Q: What does DFT (PBEsol) give for Ba3SrMo4O16 [P1, no. 1] ((010) biaxial strain, ε = +0.75%)?
A: The hole conductivity effective mass (directional harmonic mean) is 3.085 m_0, the energy relative to the unstrained structure is 0.584 meV per atom and the average in-plane stress (tensile positive) is 0.815 GPa.

Task: estimate the DFT (PBEsol) result for silica (SiO2) [Pccn, no. 56] ((100) biaxial strain, ε = +1%).
Answer: hole conductivity effective mass (directional harmonic mean) 2.419 m_0, energy relative to the unstrained structure 1.530 meV per atom and average in-plane stress (tensile positive) 1.909 GPa

Task: estimate the DFT (PBEsol) result for 27R-silicon carbide ((0001) biaxial strain, ε∥ = +2.4%, ε⊥ = 0).
Answer: hole conductivity effective mass (directional harmonic mean) 0.506 m_0, energy relative to the unstrained structure 21.32 meV per atom and average in-plane stress (tensile positive) 13.13 GPa
Experimentally, unstrained SiC (α, hexagonal, P63mc) has a hole mass of 1 m_e.

Q: What does DFT (PBEsol) give for CdSc2S4 [I-4]?
A: The hole conductivity effective mass (directional harmonic mean) is 2.434 m_0.

Q: What does DFT (PBEsol) give for ordered Mg0.25Zn0.75O [P3m1, no. 156] ((10-10) biaxial strain, ε = -1%)?
A: The hole conductivity effective mass (directional harmonic mean) is 0.683 m_0, the energy relative to the unstrained structure is 1.457 meV per atom and the average in-plane stress (tensile positive) is -1.787 GPa.

Q: What does AM05 give for Y3Sc2InN6 [Cm]?
A: The hole conductivity effective mass (directional harmonic mean) is 0.388 m_0.

Task: estimate the r2SCAN meta-GGA result for CaMg2Bi2 [P-3m1] (-0.5% biaxial strain in the (0001) plane).
Answer: hole conductivity effective mass (directional harmonic mean) 0.172 m_0, energy relative to the unstrained structure 0.453 meV per atom and average in-plane stress (tensile positive) -0.469 GPa
When unstrained CaMg2Bi2 (P-3m1) is measured, the hole mass is 0.46 m_e (single crystal, density-of-states mass from room-temperature Seebeck and Hall data).

Task: estimate the DFT (PBE) result for In2AlGaMg2O8 [Pm, no. 6] (uniaxial [001] strain of +3%, laterally clamped) (remark: doubtful).
Answer: hole conductivity effective mass (directional harmonic mean) 2.646 m_0

Q: What does DFT (PBE) give for CdSnO3 [R32] (-1.6% biaxial strain in the (11-20) plane) (remark: doubtful)?
A: The hole conductivity effective mass (directional harmonic mean) is 1.646 m_0.

Q: What does DFT (PBEsol) give for a 2D sheet of Hf2ZrS3Se3 (εxx = +2%, other strain components zero, x ∥ shortest lattice vector)?
A: The hole conductivity effective mass (directional harmonic mean) is 0.199 m_0, the energy relative to the unstrained structure is 3.475 meV per atom and the σ2D (uniaxial, tensile positive) is 1.466 N/m.

Q: What does r2SCAN meta-GGA give for Ga2AlP2As [P3m1]?
A: The hole conductivity effective mass (directional harmonic mean) is 0.220 m_0.

Q: What does DFT (PBE) give for CaBi2SnO6 [R-3, no. 148] (remark: doubtful)?
A: The hole conductivity effective mass (directional harmonic mean) is 4.000 m_0.